calcium oxide (CaO) by PBEsol → computed min. direct gap 3.899 eV; vs experimental value: smallest direct gap 6.88 eV (NaCl structure, 2 K, at X)
TiNbN2 (P-6m2) by AM05 → density of states within about 0.2 eV of the Fermi energy 0.597 states/eV per atom, average Fermi velocity 2.530 10⁵ m/s
gamma-CuBr (F-43m) by GLLB-SC → mh* (harmonic average over directions) 0.592 m₀; vs experimental value: hole mass 1.4 m_e
fluorite-type barium chloride by PET-OMAD-S (machine-learned potential) → bulk modulus 32 GPa; vs experimental value: BaCl2 (Pnma): bulk modulus 47.2 GPa
cesium auride (CsAu) (Pm-3m), -3.6% [001] uniaxial strain by HSE06@PBE → computed min. direct gap 1.447 eV
Li3In2 (R-3m) by r2SCAN → basal-plane resistivity due to electron-phonon scattering at room temperature 10.55 micro-ohm cm, phonon-limited resistivity along the c axis at room temperature 16.19 micro-ohm cm, e-ph coupling constant 0.327, electron MFP at room temperature 14.76 nm
rock-salt lead selenide by PET-OMAD-S (machine-learned potential) → volume 28 A^3/atom; vs experimental value: volume 28.45 Å³/atom (120 K, diffraction)
A15 Zr3Au by PBEsol (remark: without LO-TO splitting) → maximum zone-center phonon frequency (no LO-TO splitting) 240 cm-1
Mo2TaWN2 (P4mm) by PBE → density of states within about 0.2 eV of the Fermi energy 0.360 states/eV per atom
TaMo3 (P4/mmm) by PBEsol → (ρλ)_c 7.126 10⁻¹⁶ Ω m²
titanium aluminide (TiAl) (P-6m2), m/n superlattice, m = 3, n = 3 by PBEsol → (ρλ)_c 12.50 10⁻¹⁶ Ω m²
Ca3Ga3SnGe2H3 (R3) by PBE → enthalpy of formation -0.4 eV atom⁻¹
rock-salt strontium sulfide (Fm-3m) by PBEsol → computed min. direct gap 2.760 eV; vs experimental value: smallest direct gap 4.83 eV (NaCl structure, 2 K, at X)
TiRhNiAl (P4mm) by PBE → volume 14 A^3/atom
AlIn (P4/mmm) by PBE (remark: doubtful: it includes the strain energy of another functional's geometry) → alloy formation energy referenced to the I4/mmm phases of indium and aluminum 194.7 meV atom⁻¹
titanium orthosilicate (TiSiO4) (I-4m2), under uniaxial strain of +2.4% in the [110] direction, other dimensions fixed by PBEsol → ΔE vs. the undeformed cell 5.579 meV atom⁻¹, uniaxial tensile stress (negative in compression) 7.750 GPa
BaMg2Sb2 (P-3m1), in the unit cell of BaMg2Bi2 by GLLB-SC → computed min. direct gap 2.594 eV
2H-aluminum phosphide by PBEsol → mh* (harmonic average over directions) 0.439 m₀, shear modulus (VRH average) 44.05 GPa, Young's modulus (Voigt–Reuss–Hill average) 113.1 GPa, C11 152.0 GPa, C12 61.28 GPa
RuIrAgMo (P3m1) by r2SCAN → basal-plane resistivity scaling figure of merit (ρ0λ) 6.250 10⁻¹⁶ Ω m², (ρλ)_c 15.51 10⁻¹⁶ Ω m²
ordered Li2Se0.25S0.75 (Pm-3m) by HSE06+D3(BJ) (remark: doubtful: it includes the strain energy of another functional's geometry) → ΔH_mix relative to Li2S (Fm-3m) and Li2Se (Fm-3m) 5.265 meV atom⁻¹
stishovite (SiO2) (P42/mnm), at 4 GPa by PBE → effective mass of electrons 0.47 m₀; vs experimental value: SiO2 (amorphous): electron mass 0.5 m_e (film, tunnelling effective mass, thermally grown thin oxide, Fowler-Nordheim tunnelling)
hcp rhenium, at p = 7.5 GPa by rev-vdW-DF2 → density of states within about 0.2 eV of the Fermi energy 0.786 states/eV per atom
TaNbC2 (P-6m2) by PBEsol → lowest optical phonon frequency at Γ (imaginary shown as negative) 118.2 cm-1
IrAg (P-6m2), on the lattice of IrCu by r2SCAN → density of states within about 0.2 eV of the Fermi energy 1.131 states/eV per atom, average Fermi velocity 3.342 10⁵ m/s, Drude plasma energy ħω_p averaged over directions 6.825 eV, in-plane Drude plasma frequency 7.348 eV, ħω_p,c 5.633 eV, mean ρ0 × λ over crystal directions 5.998 10⁻¹⁶ Ω m²